* C₁₀H₁₄N₂O₆ (C2): r2SCAN+rVV10 calculated energy band gap 3.57 eV
* SrTiSb₂ (strontium titanium antimonide) (R3̄m): HSE06 calculated energy band gap 0.00 eV
* C₆H₆O₅S (P2₁/c): HSE06 calculated energy band gap 3.88 eV
* YMg₅Pt₆ intermetallic (P2/m): r²SCAN calculated energy band gap 0.00 eV
* Ge₃Te₂Se (C2/m): HSE06 calculated energy band gap 0.47 eV
* PdTeO₄ (Pbcn): HSE06 calculated energy band gap 1.21 eV
* ScPSe₃ (R3̄): HSE06 calculated energy band gap 0.00 eV
* Ca₂MgBi₂ intermetallic (Cmc2₁): HSE06 calculated energy band gap 0.73 eV
* Y₃Au₄Al₄ intermetallic (Immm): r²SCAN calculated energy band gap 0.00 eV
* C₆H₄F₂O (P2₁2₁2₁): HSE06 calculated energy band gap 5.34 eV
* cubic perovskite BaZrO₃: GW (G0W0@r2SCAN) calculated energy band gap 5.16 eV [experiment: band gap = 5.1 eV (powder, UV-vis diffuse reflectance)]
* Na₂BeSe₂ (sodium beryllium selenide) (Ibam): HSE06 calculated energy band gap 3.80 eV
* Hg₁₁Ga₄As₄Br₁₆ (C2/m): HSE06 calculated energy band gap 1.99 eV
* YAgPo2 (P-421m): r2SCAN+rVV10 calculated energy band gap 0.70 eV
* PbInNpBr₆ (lead indium neptunium bromide) (P3̄1c): r2SCAN+rVV10 calculated energy band gap 1.86 eV
* Cs₂KSb (cesium potassium antimonide) (P6₃/mmc): r2SCAN+rVV10 calculated energy band gap 0.56 eV